[BEEF-vdW] CrPt4NiP (P4/mmm): net spin moment = 0.5 μB/atom
[N12] FeCoSi (Pnma): net spin moment = 0.2 μB/atom
[mTASK] SrRuTeO6 (P312), -2.25% biaxial strain in the (0001) plane: net spin moment = 0.2 μB/atom
[r²SCAN] Sc2CrNi9 (P4/mmm): net spin moment = 0.1 μB/atom
[rVV10] UCu2Si2 (I4/mmm): net spin moment = 0.0 μB/atom; vs observed: saturation moment per atom = 0.35 μB (single crystal, 2 K, magnetisation)
[WC] Fe4Co4PtNi (Amm2): net spin moment = 1.7 μB/atom
[HLE16] Sr2IrO4 (P4/mmm), under biaxial strain of -1% in the (100) plane: net spin moment = 0.0 μB/atom; vs observed: unstrained Sr2IrO4 (I41/acd): saturation moment per atom = 0.0071 μB (polycrystal, 5 K, weak ferromagnet, value at 70 kOe, magnetometry)
[GGA-PBEsol] Eu2SiN2O2 (P-3m1), external pressure of 2 GPa: net spin moment = 1.7 μB/atom
[GGA-PBEsol] Ce2Se2BrCl (P-4m2), -2% uniaxial strain along [001]: net spin moment = 0.3 μB/atom
[WC] Fe14AlPb (Cmmm), cell parameters taken from Fe14AlGe: net spin moment = 1.7 μB/atom
[GGA-PBEsol] Mn3PtN (P-4m2): net spin moment = 0.0 μB/atom
[optB88-vdW] Na2ScTiO4 (P2/m), on the lattice of Na2ScCrO4: net spin moment = 0.1 μB/atom
[r²SCAN] CsUAgSe3 (Cmcm): net spin moment = 0.3 μB/atom
[HSE] Mo2Ag2CoAl3 (P4mm): net spin moment = 0.4 μB/atom
[GGA-PBEsol] Co4Ni (Immm), +1.6% biaxial strain in the (100) plane: net spin moment = 1.4 μB/atom
[r²SCAN-L] CoAl2SO8 (Cmmm), under biaxial strain of -0.8% in the (001) plane: net spin moment = 0.1 μB/atom
[r²SCAN] AgFe2GaTe4 (Fmm2) (remark: not the ground state): net spin moment = 1.0 μB/atom
[r²SCAN] VTi5Al2 (R-3m): net spin moment = 0.5 μB/atom
[GGA-PBEsol] FePd4Pt4 (C2/m): net spin moment = 0.5 μB/atom
[HSE] ZnNi5 (Cmmm), cell parameters taken from MgNi5: net spin moment = 0.6 μB/atom
[GGA-PBEsol] Ti4Nb4Ta4CoCu3 (P-43m): net spin moment = 0.1 μB/atom
[GGA-PBEsol] Ti3Co2Cu2Al (Pmm2): net spin moment = 0.1 μB/atom
[PBEsol+SOC] U2RhIn8 (P4/mmm) (remark: not the ground state): net spin moment = 0.4 μB/atom
[SCAN] Ta2Co3Ir (R-3m): net spin moment = 0.7 μB/atom